Calculated properties

Na2CdSiSe3S in Cm, No. 8 by GGA-PBEsol => atomic volume 23 Å^3/atom
ErCuGe in P63mc, No. 186 by SevenNet-l3i5 (machine-learned potential) => atomic volume 19 Å^3/atom
Cs2Hg3Sn2S8 in P-1, No. 2 by MACE-MPA-0 (machine-learned potential) (remark: doubtful: it relaxed to a cell whose proportions differ from the given one's by over 8%) => atomic volume 34 Å^3/atom
WMoCr in P3m1, No. 156 by GGA-PBEsol => atomic volume 14 Å^3/atom
BiSbOS2 in Cm by r2SCAN meta-GGA => atomic volume 23 Å^3/atom
Sc6Co3AsP2 in C2, No. 5 by GGA-PBEsol => atomic volume 16 Å^3/atom
germanium monoxide in Pca21, No. 29 by rev-vdW-DF2 => atomic volume 16 Å^3/atom
CaTa3O8 in Cm, No. 8 by r2SCAN meta-GGA => atomic volume 14 Å^3/atom
hexagonal rhodium monoboride by GGA-PBEsol => atomic volume 10 Å^3/atom
BaSr2Ag3O6 in C2/m by r2SCAN-L => atomic volume 16 Å^3/atom
CaYRhGa in Amm2, No. 38 by r2SCAN meta-GGA => atomic volume 23 Å^3/atom
Sc4TiO4Se4 in C2/m by GGA-PBEsol => atomic volume 16 Å^3/atom
CeScSi in I4/mmm, No. 139 by r2SCAN meta-GGA (remark: doubtful: the cell isn't fully relaxed) => atomic volume 24 Å^3/atom; vs experiment: volume 24.26 Å³/atom (diffraction)
HfNbNiSi2 in C2/m, No. 12 by GGA-PBEsol => atomic volume 15 Å^3/atom
Li3Hg2In3Se3S5 in P1, No. 1 by vdW-DF2 => atomic volume 27 Å^3/atom
ScInSi2O7 in Imma by rSCAN => atomic volume 9 Å^3/atom